Computed values

## Mg$_2$Ag (space group I4/mmm), Cd$_{\mathrm{Mg}}$, site fraction 1/18
DFT (r2SCAN) results
remark: doubtful: the k-mesh, or the interpolation on it, may be too coarse
unit cell dimension a: 3.373 Å
unit-cell edge length c: 10.12 Å
⟨d$_{NN}$⟩ (dopant site, 14-fold coordination): 3.143 Å
relative variation of the volume per atom: -0.255 %

## Fe$_2$Ni (space group Immm)
DFT (PBEsol) results
unit cell dimension a: 2.493 Å
lattice parameter b: 3.402 Å
unit-cell edge length c: 7.788 Å

## GaBSb2 (space group R3m), Ge substituting for Sb (next to 1 B and 3 Ga), 7.14% Ge
DFT (r2SCAN) results
unit cell dimension a: 3.973 Å
unit-cell edge length c: 20.03 Å
⟨d$_{NN}$⟩ (dopant site, 4-fold coordination): 2.305 Å
relative variation of the volume per atom: -2.384 %

## cotunnite-type strontium hydride (space group Pnma)
DFT (r2SCAN) results
unit cell dimension a: 6.349 Å
lattice parameter b: 3.843 Å
unit-cell edge length c: 7.305 Å
expt.: a = 6.382, b = 3.874, c = 7.322 Å (powder X-ray diffraction, on the paper's own axes)

## Ga$_4$NAs$_3$ (space group Cm), Ge$_{\mathrm{As}}$ (site 2 of 3), 8.33% Ge doping
DFT (r2SCAN) results
unit cell dimension a: 12.64 Å
lattice parameter b: 3.767 Å
unit-cell edge length c: 6.659 Å
⟨d$_{NN}$⟩ (dopant site, 4-fold coordination): 2.447 Å
relative variation of the volume per atom: -0.038 %

## Zn2InAl3O8 (space group Cm), Au substituting for Zn (site 2 of 2), 1 in 4
DFT (PBE) results
unit cell dimension a: 17.47 Å
lattice parameter b: 3.192 Å
unit-cell edge length c: 5.547 Å
⟨d$_{NN}$⟩ (dopant site, 4-fold coordination): 2.222 Å
relative variation of the volume per atom: 2.032 %

## Si$_3$C (space group P3m1), B$_{\mathrm{C}}$, site fraction 1/9
DFT (PBE) results
unit cell dimension a: 3.418 Å
unit-cell edge length c: 5.925 Å
⟨d$_{NN}$⟩ (dopant site, 4-fold coordination): 2.065 Å
relative variation of the volume per atom: 0.889 %

## Ti$_4$V$_3$MoN$_4$ (space group Pmm2), S$_{\mathrm{N}}$ (site 2 of 4), 25% S doping
DFT (PBEsol) results
unit cell dimension a: 4.020 Å
lattice parameter b: 4.337 Å
unit-cell edge length c: 8.894 Å
⟨d$_{NN}$⟩ (dopant site, 6-fold coordination): 2.180 Å
relative variation of the volume per atom: 10.51 %

## TaNbTc$_2$, (110) slab, ~9 Å thick
DFT (PBE) results
unit cell dimension a: 4.503 Å
lattice parameter b: 6.368 Å
nearest-neighbor distance averaged over all atoms: 2.676 Å
out-of-plane distance between the outermost atoms: 6.706 Å

## TaN (space group P63/mmc), S substituting for N, 25% S
DFT (PBE) results
unit cell dimension a: 2.996 Å
unit-cell edge length c: 12.35 Å
⟨d$_{NN}$⟩ (dopant site, 6-fold coordination): 2.513 Å
relative variation of the volume per atom: 9.662 %

## TaPtS4, sheet
DFT (PBE) results
unit cell dimension a: 3.501 Å
nearest-neighbor distance averaged over all atoms: 2.437 Å
out-of-plane distance between the outermost atoms: 2.830 Å
average distance between Ta and its 6 nearest neighbours: 2.479 Å
average distance between Pt and its 6 nearest neighbours: 2.436 Å

## WMoS$_4$, Se$_{\mathrm{S}}$ (next to 1 Mo and 2 W) in a sheet, site fraction 1/24
DFT (PBEsol) results
unit cell dimension a: 3.149 Å
lattice parameter b: 5.454 Å
out-of-plane distance between the outermost atoms: 3.311 Å
⟨d$_{NN}$⟩ (dopant site, 3-fold coordination): 2.522 Å
per-atom area change ΔA/A$_0$: 0.306 %

## Ga2Al3Sb5 (space group Imm2)
DFT (r2SCAN) results
unit cell dimension a: 4.363 Å
lattice parameter b: 21.80 Å
unit-cell edge length c: 6.158 Å
density ρ: 4.702 g/cc
nearest-neighbor distance averaged over all atoms: 2.664 Å
shortest interatomic distance: 2.657 Å

## Pt$_2$CuAl$_6$ (space group P$\bar{3}$m1)
DFT (r2SCAN) results
unit cell dimension a: 4.110 Å
unit-cell edge length c: 10.27 Å

## CuMnSb (space group I$\bar{4}$m2), Bi$_{\mathrm{Sb}}$, site fraction 1/8
DFT (PBEsol) results
unit cell dimension a: 4.254 Å
unit-cell edge length c: 5.974 Å
⟨d$_{NN}$⟩ (dopant site, 4-fold coordination): 2.648 Å
relative variation of the volume per atom: 1.123 %

## calcite-type scandium borate, N$_{\mathrm{O}}$, 8.33% N doping
DFT (r2SCAN) results
unit cell dimension a: 4.797 Å
unit-cell edge length c: 15.39 Å
average distance from the dopant site to its nearest neighbor: 1.439 Å
relative variation of the volume per atom: 1.199 %

## Pb5SSe4 (space group C2/m), Sb substituting for Pb (site 1 of 3), 1 in 15
DFT (r2SCAN) results
unit cell dimension a: 7.434 Å
lattice parameter b: 4.328 Å
unit-cell edge length c: 18.04 Å
⟨d$_{NN}$⟩ (dopant site, 6-fold coordination): 2.943 Å
relative variation of the volume per atom: -0.671 %

## Pd$_4$ZnAl (space group Pmn2$_1$)
DFT (PBEsol) results
unit cell dimension a: 4.069 Å
lattice parameter b: 5.368 Å
unit-cell edge length c: 7.739 Å
density ρ: 10.18 g/cc
nearest-neighbor distance averaged over all atoms: 2.550 Å
shortest interatomic distance: 2.543 Å

## hafnium diselenide (space group P$\bar{3}$m1), As$_{\mathrm{Se}}$, 1-in-18 doping, with -1% equibiaxial strain parallel to (0001)
PBE+D3(BJ) results
unit cell dimension a: 3.678 Å
unit-cell edge length c: 6.098 Å
⟨d$_{NN}$⟩ (dopant site, 3-fold coordination): 2.642 Å
relative variation of the volume per atom: -0.954 %

## AlVSe$_4$ (space group I$\bar{4}$)
DFT (PBEsol) results
unit cell dimension a: 5.459 Å
unit-cell edge length c: 10.13 Å

## YPbPS (space group P4/mmm)
DFT (PBEsol) results
unit cell dimension a: 4.056 Å
unit-cell edge length c: 5.758 Å
density ρ: 6.298 g/cc
nearest-neighbor distance averaged over all atoms: 2.868 Å
shortest interatomic distance: 2.868 Å

## PbCdSeTe (space group R3m)
DFT (r2SCAN) results
unit cell dimension a: 4.329 Å
unit-cell edge length c: 21.20 Å

## MgZnO$_2$ (space group P3m1), Br$_{\mathrm{O}}$ (next to 3 Mg and 1 Zn), site fraction 1/16
DFT (PBE) results
unit cell dimension a: 3.353 Å
unit-cell edge length c: 10.73 Å
⟨d$_{NN}$⟩ (dopant site, 4-fold coordination): 2.473 Å
relative variation of the volume per atom: 6.270 %

## ZrNbSi2 (space group Pmc21)
DFT (PBE) results
unit cell dimension a: 3.768 Å
lattice parameter b: 5.187 Å
unit-cell edge length c: 6.782 Å